compound	space group	system	theory	remark	result	experiment
monoclinic ZrTi₂GeO₈	P2, #3	uniaxially strained by +1.5% along [010]	DFT (PBE)	doubtful	directionally averaged hole effective mass (harmonic mean) 3.583 m0	-
tetragonal Hf₃TiO₈	I4̄2m, #121	-	LAK	-	computed band gap 3.84 eV	-
Hg2AsI	R-3m	-	PET-MAD-S 1.6 (machine-learned potential)	without LO-TO splitting	ω_max(Γ) 114 cm⁻¹	-
Sn₃V₂O₈	-	freestanding sheet, under an in-plane biaxial strain of +1.2%	revPBE	-	electron affinity 3.05 eV	-
orthorhombic TaHfW₂N₄	Pmm2, #25	44% unlike-species pairs, Pmm2 ordering	DFT-LDA	-	atomic volume 10.3 Å^3/atom	-
vanadium disulfide	-	freestanding sheet, under an in-plane biaxial strain of -1.2%	PW91	doubtful	DOS near E_F (about ±0.2 eV) 0.775 states/eV per atom; largest atomic spin magnetic moment 0.093 μ_B	-
hexagonal tungsten triselenide	P6/mmm, #191	-	PET-MAD-S 1.6 (machine-learned potential)	-	atomic volume 31.3 Å^3/atom	-
monoclinic Cu₇In₃	C2, #5	at the lattice parameters of Ag₇In₃	PBE+D3(BJ)	-	DOS near E_F (about ±0.2 eV) 0.346 states/eV per atom	-
orthorhombic SnGeO₄	Cmmm, #65	under biaxial strain of +1.5% in the (001) plane, other dimensions fixed	rigid-ion Morse (force field)	-	E_strained − E_unstrained 8.176 meV/atom; average in-plane normal stress (+ tensile, − compressive) 7.885 GPa	-
orthorhombic LiAlNb₂O₆	Pmm2, #25	at p = 6 GPa	r2SCAN meta-GGA	-	maximum first-shell bond length around lithium 2.219 angstrom; relative volume variation -4.857 %	-
ilmenite-type zinc metasilicate	R3̄, #148	-	DFT (PBE)	-	density 5.039 g/cm^3; ⟨d_NN⟩ 1.833 angstrom; a 4.804 angstrom; cell length c 14.00 angstrom; shortest Zn–X distance (X any atom) 1.992 angstrom	density 5.253 g/cm³ (ilmenite, X-ray density, powder X-ray diffraction), a = 4.746, c = 13.757 Å (ilmenite)
trigonal Co₂NBr	P3m1, #156	at the lattice parameters of Co₂NCl	DFT (PBE)	doubtful	magnetic moment 0.25 Bohr magnetons per atom	-
trigonal ZrMoCN	P3m1, #156	uniaxially strained by -3% along [0001]	r2SCAN meta-GGA	-	atomic volume 11.7 Å^3/atom	-
Pt3Fe	Pm-3m	on the lattice of Ni3Fe	MACE-MPA-0 (machine-learned potential)	-	bulk elastic modulus 892 GPa	-
tetragonal RuNiAl₂	P4/mmm, #123	-	PET-OMat-S (machine-learned potential)	-	formation energy per atom -0.69 eV per atom	-
orthorhombic NiCu₂Al₃	Fmm2, #42	-	EAM (force field)	doubtful: it relaxed to a cell whose proportions differ from the given one's by over 8%; without LO-TO splitting	ω_max(Γ) 316 cm⁻¹	-
B2 CuPd	-	biaxial ε_∥ = -2%, (001) plane	MEAM (force field)	without LO-TO splitting	ω_max(Γ) 183 cm⁻¹	-
tetragonal ScBiRu₂O₆	P4/mmm, #123	-	PET-OMat-S (machine-learned potential)	without LO-TO splitting	ω_max(Γ) 869 cm⁻¹	-
Pd4Ge2Si3	Amm2	-	LDA+SOC	doubtful: it includes the strain energy of another functional's geometry	formation energy per atom -0.24 eV per atom	-
cubic copper(II) sulfate	F4̄3m, #216	-	DFT (PBE)	-	atomic volume 20.5 Å^3/atom	CuSO4 (Pnma): volume 11.30 Å³/atom (diffraction)
Ni	Fm-3m	spins ferromagnetic	DFT-LDA	-	DOS near E_F (about ±0.4 eV) 1.490 states/eV per atom; spin polarisation of the electronic states near the Fermi level -64.82 %; largest atomic spin magnetic moment 0.652 μ_B	Ni (Fm-3m): ordered moment 0.62 μB (for Ni, neutron scattering)
cubic Ge₅HfN₈	F4̄3m, #216	-	HSE06@PBE	-	computed band gap 2.54 eV	-
trigonal SnSi₃Ge₄	P3m1, #156	-	DFT (PBE)	-	a 4.048 angstrom; cell length c 26.77 angstrom; density 4.313 g/cm^3; ⟨d_NN⟩ 2.458 angstrom	-
tungsten disulphide	-	freestanding sheet	DFT-LDA	-	work function φ 5.80 eV	-